| Compound | Space group | System | Theory | Remark | Result | expt. |
|---|---|---|---|---|---|---|
| indium monotelluride-II | - | - | PET-OMat-S (machine-learned potential) | - | cell volume per atom 31 Å³ per atom | volume 29.22 Å³/atom (diffraction) |
| Ag1 Cu2 Ni1 | P4mm | - | EAM (force field) | - | C44 55.73 GPa; VRH Poisson's ratio 0.381; aggregate compressional wave velocity V$_{P}$ 4.075 km/s; isotropic aggregate V$_{S}$ 1.786 km/s; Debye temperature derived from elastic moduli 253.1 K | - |
| Ga1 Ti3 | P4/mmm | - | revPBE | - | calculated energy band gap 0.0 eV | - |
| Al2 Ga1 In1 P4 | Pmm2 | - | DFT (PBEsol) | - | a 3.931 angstrom; b 7.885 angstrom; cell parameter along the c axis 5.543 angstrom; D$_{calc}$ 3.503 g/cm^3; avg. NN distance r$_{NN}$ 2.382 angstrom | - |
| PbZnS2 | R-3m | - | PBE+SOC | - | cell volume per atom 22 Å³ per atom | - |
| Be2 Cd1 Ge2 | P4/nmm | - | WC | doubtful | density of states N(E) averaged over approximately E$_{F}$ ± 0.2 eV 0.173 states/eV per atom | - |
| Hf2 Se6 Ti1 | P$\bar{3}$m1 | - | PBE+D3(BJ) | - | frequency of the lowest Γ-point optical mode (negative values denote imaginary frequencies) 21.60 1/cm | - |
| Hf3 Te4 | R$\bar{3}$m | (0001) biaxial strain, ε = -1.5% | PBE+D3(BJ) | - | density of states N(E) averaged over approximately E$_{F}$ ± 0.2 eV 0.835 states/eV per atom; mean in-plane stress σ$_{∥}$ (positive = tensile) -1.208 GPa | - |
| Co2 Ge1 Si1 | P4/mmm | uniaxial strain ∥ [110]: +1% | DFT (r2SCAN) | - | magnetic moment per atom 0.5 μB/atom | - |
| Cd1 Mg1 O3 Zn1 | Imm2 | uniaxial strain ∥ [100]: -3% | DFT (PBE) | - | strain-induced change in total energy 4.050 meV atom⁻¹; σ (uniaxial, tension positive) -3.133 GPa | - |
| Hf1 O5 W1 | Pmma | - | WC | - | incompressibility 209 GPa | - |
| zinc gallate spinel | - | uniaxial strain ∥ [111]: +2% | DFT (PBEsol) | - | a 8.375 angstrom; D$_{calc}$ 6.082 g/cm^3; avg. NN distance r$_{NN}$ 1.984 angstrom; distance from oxygen to the closest atom in its first coordination shell 1.974 angstrom; longest O bond length in the first coordination shell 2.006 angstrom; mean ε$_{trans}$ -0.479 % | unstrained ZnGa2O4 (spinel, Fd-3m): a = 8.37 Å, density 6.17 g/cm³ (single crystal) |
| aluminum orthovanadate | I$\bar{4}$m2 | using the GaVO$_{4}$ cell parameters | DFT (PBE) | - | avg. NN distance r$_{NN}$ 1.905 angstrom; avg. NN distance at the Al site (4 neighbors) 1.922 angstrom | - |
| As1 O4 P1 | Pnma | (100) biaxial strain, ε = -1% | r²SCAN+D3(BJ) | - | conduction-band effective mass 1.18 m0 | - |
| Mo4Te3 | R-3m | +0.8% biaxial strain in the (0001) plane | PET-OMAD-S (machine-learned potential) | - | cell volume per atom 19 Å³ per atom | - |
| baddeleyite-type titania | - | - | DFT (PBE) | - | D$_{calc}$ 4.436 g/cm^3; avg. NN distance r$_{NN}$ 1.915 angstrom; a 4.855 angstrom; b 4.909 angstrom; cell parameter along the c axis 5.099 angstrom; angle β between the conventional lattice vectors a and c 100.2 ° | density 4.72 g/cm³ (akaogiite) |
| Nb1 P2 Ta1 | Imm2 | (100) biaxial strain, ε = +2% | DFT (PBEsol) | - | longest P bond length in the first coordination shell 2.545 angstrom; strain component in the direction normal to (100) -1.674 % | - |
| Co1 Mn1 Ni1 | P3m1 | (0001) biaxial strain, ε = -1.5% | DFT (LDA) | - | calculated energy band gap 0.0 eV | - |
| Cd1 Ga3 Mg1 O8 Sc1 | R3m | - | DFT (PBEsol) | - | D$_{calc}$ 5.412 g/cm^3; avg. NN distance r$_{NN}$ 2.015 angstrom; a 6.050 angstrom; cell parameter along the c axis 15.07 angstrom; avg. NN distance at the Sc site (6 neighbors) 2.099 angstrom | - |
| CuBr | P63mc | on the lattice of CuCl | DFT (PBE) | - | avg. NN distance r$_{NN}$ 2.340 angstrom; avg. NN distance at the Br site (4 neighbors) 2.351 angstrom | - |
| A7 antimony | - | - | DFT (LDA) | - | cell volume per atom 29 Å³ per atom | volume 30.21 Å³/atom (299 K, diffraction) |
| Al1 Ga2 O6 Sc1 | P1 | - | DFT (PBEsol) | - | conduction-band effective mass 0.35 m0 | - |
| Ag2 Al1 Cu2 | Immm | (100) biaxial strain, ε = -2.4% | DFT (r2SCAN) | - | cell volume per atom 14 Å³ per atom | - |
| 2H-CuGaO2 | P63/mmc | -0.5% biaxial strain in the (11-20) plane | DFT (LDA) | - | strain-induced change in total energy 0.849 meV atom⁻¹; mean in-plane stress σ$_{∥}$ (positive = tensile) -2.242 GPa | - |
| stannous oxide | Pmn2$_{1}$ | - | GW (G0W0@LDA) | - | calculated energy band gap 2.3 eV | SnO (P4/nmm): band gap 0.7 eV (indirect, approximate) |
| Zr2VRu3Si3 | Amm2 | - | DFT (PBE) | - | magnetic moment per atom 0.1 μB/atom | - |
| KLaTe2 | R-3m | - | PBEsol+D3 | - | calculated energy band gap 1.6 eV | - |
| Ga2 Se1 Te1 | R3m | - | rVV10 | doubtful: the gap is so narrow that the bands may be inverted | hole effective mass (harmonic mean over directions) 0.194 m0 | - |
| Cd1 Ga4 Mg1 O8 | F$\bar{4}$3m | (001) biaxial strain, ε = +2% | SevenNet-0 (machine-learned potential) | - | strain-induced change in total energy 3.930 meV atom⁻¹; mean in-plane stress σ$_{∥}$ (positive = tensile) 2.705 GPa | - |
| CoIrCl6 | - | sheet | DFT (LDA) | - | ionization potential 6.4 eV | - |
| K3 O8 Ta1 | I$\bar{4}$2m | - | PBE0@PBE | - | calculated energy band gap 6.3 eV | - |
| Mo1 Se2 Ta1 Te2 | P3m1 | - | optB88-vdW | - | cell volume per atom 25 Å³ per atom | - |